Simulation summary

* (11-20) YScAl2N4 surface (space group R3m, no. 160), film thickness 7.8 Å: r²SCAN+SOC theoretical E_gap 1.42 eV
* BaCaCoN2 (space group C2/m, no. 12): r²SCAN theoretical E_gap 0.00 eV
* Pt3Ni2Al (space group Cmmm), (010) surface, 17.4 Å film: HSE06 theoretical E_gap 0.00 eV
* Ta4MoVC6 (space group C2/m, no. 12): r²SCAN+rVV10 theoretical E_gap 0.00 eV
* (11-20) ScZnIn surface (space group P6_3mc, no. 186), film thickness 6.7 Å: HSE06 theoretical E_gap 0.00 eV
* (100) Co2Ge3O8 surface (space group C2/m, no. 12), film thickness 4.8 Å: PBEsol+DMFT theoretical E_gap 3.50 eV
* (100) Ni5Ga2Sb surface (space group I4/mmm, no. 139), film thickness 7.5 Å: r²SCAN+rVV10 theoretical E_gap 0.00 eV
* Fe3GaAl2 (space group P4/mmm), (110) surface, 8.1 Å film: PBEsol+DMFT theoretical E_gap 0.00 eV
* In2ZrI6 (space group R-3, no. 148), two-dimensional (2D) nanosheet, 1-layer-thick film: HSE06 theoretical E_gap 2.00 eV
* MgAg2SiSSe3 (space group Cm), (010) surface, 8.1 Å film: HSE06 theoretical E_gap 2.43 eV
* Pb2Sn2S3Se (space group R-3m, no. 166): HSE06 theoretical E_gap 0.23 eV
* Nb2In5, thin film exposing the (100) face, roughly 10 angstroms thick: HSEsol theoretical E_gap 0.00 eV
* (110) wolframite-type MgMoO4 surface, film thickness 3.6 Å: HSE06 theoretical E_gap 5.27 eV [experimental value: bulk MgMoO4 (C2/m): band gap 4.97 eV (single crystal, optical absorption edge)]
* Ag6Al, thin film exposing the (101) face, t_film ≈ 9 Å, surface ∥ parent {771}_cubic, outermost Ag → Cu: HISS theoretical E_gap 0.00 eV
* (001) ScPtIn2 surface (space group Cmcm, no. 63), film thickness 7.6 Å: HSEsol theoretical E_gap 0.00 eV
* (10-10) Sc2Au4ZnGa surface (space group R-3m, no. 166), film thickness 6.6 Å: BEEF-vdW theoretical E_gap 0.00 eV
* WNiSi, thin film exposing the (001) face, thickness ≈ 10 Å, indices referred to the ordered cell: r²SCAN theoretical E_gap 0.00 eV
* (001) CsLiCu2Br4 surface (space group I222, no. 23), film thickness 13.5 Å: HSE06 theoretical E_gap 3.88 eV
* fergusonite LuNbO4: HSE06 theoretical E_gap 5.30 eV
* 1T-TaTe2 (space group P-3m1, no. 164), two-dimensional (2D) nanosheet, 1-layer-thick film: HSE06+D3(BJ) theoretical E_gap 0.00 eV [experimental value: bulk TaTe2 (C2/m): band gap 0 eV (metallic, no gap)]
* Cd4O2TeSe (space group I-4, no. 82): HSE06 theoretical E_gap 0.68 eV
* Na3ScF6 (space group P21/c), (001) surface, 12.2 Å film: r²SCAN+D3(BJ) theoretical E_gap 7.27 eV
* TaMoS2Se2 (space group Pmc21): HSE06+D3(BJ) theoretical E_gap 0.00 eV
* (10-10) ZrCuAl surface (space group P-62m, no. 189), film thickness 17.0 Å: HSE06 theoretical E_gap 0.00 eV